First-principles data

| Formula | Space group | Case | Theory | Result | expt. |
|---|---|---|---|---|---|
| Cu2GaBSe4 | I-4 | - | r2SCAN meta-GGA | ρ_calc 5.63 g/cc; signed distance to the hull of all other phases (positive above) 36 meV/atom; crystal binding energy relative to isolated atoms 3.74 eV per atom | - |
| H3 Ni1 Sc1 | Cmcm, No. 63 | - | r2SCAN meta-GGA | B0 119 GPa | - |
| MnCu5 | C2/m | - | r2SCAN meta-GGA | maximum atomic magnetic moment μ_max 3.83 μ_B; volume magnetization μ0M 0.67 T; magnitude of the spin polarization at the Fermi level 23 %; min(E_non-FM) − EFM 27 meV per magnetic atom | - |
| N8 O6 P6 Sr3 | P-3, No. 147 | - | derived from diffusion Monte Carlo on cohesion (with LDA's fixed nodes) and from the RPA on formation and cohesion (on r²SCAN's orbitals) | RPA underestimation of the cohesive energy 0.22 eV per atom | - |
| Cu3GeTe4 | I-42m | - | r²SCAN+rVV10 | magnetic moment 0.0 Bohr magnetons per atom | - |
| ordered MgSe0.8S0.2 | R-3m, No. 166 | - | r2SCAN meta-GGA | magnetic moment 0.0 Bohr magnetons per atom | - |
| Nb1 Rh5 Ti6 | Immm, No. 71 | - | r2SCAN meta-GGA | E_form -0.7 eV per atom | - |
| La1 Ni4 Si1 | Cmmm, No. 65 | (041) face, no spin | r2SCAN meta-GGA | workfunction 3.6 eV | - |
| C2 Tl1 Zr3 | P6_3/mmc, No. 194 | - | r2SCAN meta-GGA | volume per atom 17 Å3/atom | - |
| F7 In1 Li4 | F-43m, No. 216 | - | r2SCAN meta-GGA | ρ_calc 3.01 g/cc; signed distance to the hull of all other phases (positive above) 18 meV/atom; crystal binding energy relative to isolated atoms 4.28 eV per atom | - |
| ε-FeSi | - | - | r2SCAN meta-GGA | B0 197 GPa | bulk modulus = 168.9 GPa (ultrasonic interferometry with synchrotron X-rays) |
| Ir2 Sc3 | P-3m1, No. 164 | - | r2SCAN meta-GGA | volume per atom 19 Å3/atom | - |